DFT results

r²SCAN+rVV10 predicts that I_Br in monoclinic HPbSeBr in C2/m, monoclinic (on 1 of 6 sublattice sites) has a computed largest Eg near the Fermi energy of 2.004 eV and a computed E_gap (HOMO-LUMO) of 2.004 eV. DFT-HSE06 gives Y substituting for Sr in Sr2AlNbO6 in Fm-3m (1 in 8) a computed largest Eg near the Fermi energy of 4.662 eV and a computed E_gap (HOMO-LUMO) of 0.000 eV. HSE06+D3(BJ) gives As_Sb in rhombohedral Sb2STe2 in R-3m, rhombohedral (on 1 of 14 sublattice sites) a computed largest Eg near the Fermi energy of 0.464 eV and a computed E_gap (HOMO-LUMO) of 0.464 eV. r²SCAN+rVV10 gives Pb substituting for Ge in HfGeO4 in I41/a (1 in 4) a computed largest Eg near the Fermi energy of 3.316 eV and a computed E_gap (HOMO-LUMO) of 3.316 eV. DFT-HSE06 predicts that a sheet of Au2BrI has a computed largest Eg near the Fermi energy of 2.688 eV and a computed E_gap (HOMO-LUMO) of 2.688 eV. r²SCAN+rVV10 predicts that trigonal Zn2Cd4Se5Te in P3m1, trigonal has a computed largest Eg near the Fermi energy of 0.296 eV and a computed E_gap (HOMO-LUMO) of 0.296 eV. GW (G0W0@PBE) predicts that monoclinic Al5Ga2InP8 in Pm, monoclinic has a computed largest Eg near the Fermi energy of 2.193 eV and a computed E_gap (HOMO-LUMO) of 2.193 eV. r²SCANh gives monoclinic Ca3Cs3SeI8 in Cm, monoclinic (long dopant–dopant distance) a computed largest Eg near the Fermi energy of 2.679 eV, a computed E_gap (HOMO-LUMO) of 1.604 eV, a total magnetic moment per cell of 2 Bohr magnetons and a maximum local spin moment of 0.734 Bohr magnetons. HISS predicts that Pt5S4Se6 in P-3m1 has a computed largest Eg near the Fermi energy of 0.639 eV and a computed E_gap (HOMO-LUMO) of 0.639 eV. DFT-HSE06 predicts that monoclinic Li2NaH3N2 in Pm, monoclinic has a computed largest Eg near the Fermi energy of 2.508 eV and a computed E_gap (HOMO-LUMO) of 2.508 eV. DFT (LDA) gives monoclinic SnGe3SeTe3 in Pm, monoclinic a computed largest Eg near the Fermi energy of 0.385 eV and a computed E_gap (HOMO-LUMO) of 0.385 eV. DFT-PBEsol gives a neutral P vacancy (site 1 of 2) in Rb2P3 in Fmmm (30-atom cell) a computed largest Eg near the Fermi energy of 0.376 eV and a computed E_gap (HOMO-LUMO) of 0.055 eV. PBEsol+U gives Pd_Mo in powellite (MoCaO4) (on 1 of 4 sublattice sites) a computed largest Eg near the Fermi energy of 1.737 eV and a computed E_gap (HOMO-LUMO) of 0.736 eV. Experiment gives undoped MoCaO4 (tetragonal scheelite, I41/a) a band gap of 4.5 eV (single crystal, optical absorption). r²SCAN+D3(BJ) predicts that Sb_Se (next to 3 Sn) in monoclinic PtSnS3Se in Cm, monoclinic (on 1 of 6 sublattice sites) has a computed largest Eg near the Fermi energy of 0.565 eV and a computed E_gap (HOMO-LUMO) of 0.000 eV. GW (G0W0@r²SCAN) predicts that Br_Cl (site 1 of 3) in monoclinic WCl4 in C2/m, monoclinic (on 1 of 24 sublattice sites) (remark: doubtful) has a computed largest Eg near the Fermi energy of 1.379 eV. DFT-HSE06 gives Ir substituting for Al in Al2O3 in Pbcn (1 in 16) a computed largest Eg near the Fermi energy of 5.160 eV and a computed E_gap (HOMO-LUMO) of 5.160 eV. In experiments on undoped Al2O3 (α, R-3c), the band gap is 8.8 eV (direct). DFT-PBEsol gives Ca_V in monoclinic VY2O5 in C2/c, monoclinic (on 1 of 4 sublattice sites) a computed largest Eg near the Fermi energy of 2.490 eV and a computed E_gap (HOMO-LUMO) of 0.000 eV. DFT (LDA) predicts that Hg_Al (next to 1 As and 3 P) in orthorhombic Al6P5As in C222, orthorhombic (on 1 of 24 sublattice sites) has a computed largest Eg near the Fermi energy of 1.307 eV and a computed E_gap (HOMO-LUMO) of 0.000 eV. MS0 predicts that Va_Ag^0 in orthorhombic Ag2LiRbBr4 in I222, orthorhombic (32-atom supercell) has a computed largest Eg near the Fermi energy of 2.213 eV and a computed E_gap (HOMO-LUMO) of 0.000 eV. PBEsol+D3(BJ) predicts that Va_Se^0 (site 6 of 6) in trigonal ordered Mg0.5Cd0.5Se in P3m1, trigonal (48-atom supercell) has a computed largest Eg near the Fermi energy of 0.680 eV and a computed E_gap (HOMO-LUMO) of 0.680 eV. DFT-HSE06 predicts that BaSO4 in Pnma has a computed largest Eg near the Fermi energy of 8.117 eV and a computed E_gap (HOMO-LUMO) of 8.117 eV. DFT-r2SCAN predicts that Va_Br^0 (next to 3 V) in monoclinic MnV2Br6 in C2/m, monoclinic (27-atom supercell) (remark: not the ground state) has a computed largest Eg near the Fermi energy of 1.237 eV and a computed E_gap (HOMO-LUMO) of 1.237 eV. DFT-HSE06 predicts that B-Nb2O5 in C2/c has a computed largest Eg near the Fermi energy of 4.040 eV and a computed E_gap (HOMO-LUMO) of 4.040 eV. Measurements on Nb2O5 (orthorhombic T-phase, Pbam) find a band gap of 3.42 eV (powder, UV-vis spectroscopy). vdW-DF3-opt2 predicts that Va_O^0 (next to 4 Ca) in pyrochlore Ca2Sb2O7 (44-atom supercell) has a computed largest Eg near the Fermi energy of 0.828 eV and a computed E_gap (HOMO-LUMO) of 0.000 eV. Experiment gives Ca2Sb2O7 (Imma) an optical gap of 4.5 eV (from a Tauc plot, at an unstated temperature, by diffuse reflectance, on a powder).